Experimentally, KHo2CuSe4 (Cmcm) has a volume of 25.16 Å³/atom (diffraction). DFT-r2SCAN gives KHo$_{2}$CuSe$_{4}$ (Cmcm) a volume of 25 Å³ per atom.
r²SCAN+U gives CoFe$_{4}$GaO$_{8}$ (P2$_{1}$) a volume of 11 Å³ per atom.
r²SCAN+rVV10 predicts that ScO(NH2) (Pmmn) has a volume of 10 Å³ per atom.
r²SCAN+rVV10 gives RbMoNS$_{2}$ (Cmcm) a volume of 25 Å³ per atom.
r²SCAN+U gives CuMnGa$_{2}$O$_{5}$ (C2/m) a volume of 11 Å³ per atom.
DFT-r2SCAN predicts that Rb$_{2}$Hg$_{2}$InPb (C2/m) has a volume of 33 Å³ per atom.
r²SCAN+rVV10 gives KFeTaN$_{3}$ (Cc) a volume of 15 Å³ per atom.
DFT-PBE predicts that V2Si2O7 (C2/m) has a volume of 11 Å³ per atom.
DFT-r2SCAN gives KIr$_{4}$Ge$_{2}$ (Cmmm) a volume of 17 Å³ per atom.
In experiments on Cu5As2 (Ibam), the volume is 13.57 Å³/atom (diffraction). DFT-r2SCAN gives koutekite (Cu$_{5}$As$_{2}$) a volume of 13 Å³ per atom.
DFT-r2SCAN predicts that NaCu2AuO4 (P42/mmc) has a volume of 11 Å³ per atom.
DFT-r2SCAN gives SrIr2SiAs (P4/nmm) a volume of 19 Å³ per atom.
Experimentally, ZnSO4·H2O (C2/c) has a volume of 9.83 Å³/atom (diffraction). DFT-PBE predicts that gunningite (ZnSO$_{4}$·H$_{2}$O) has a volume of 10 Å³ per atom.
r²SCAN+rVV10 gives Tl$_{2}$Cu$_{3}$O$_{4}$ (Cmmm) a volume of 16 Å³ per atom.
DFT-r2SCAN gives Na$_{2}$TaNbO$_{6}$ (R3) a volume of 12 Å³ per atom.
DFT-r2SCAN predicts that KTlF$_{4}$ (P-6) has a volume of 14 Å³ per atom.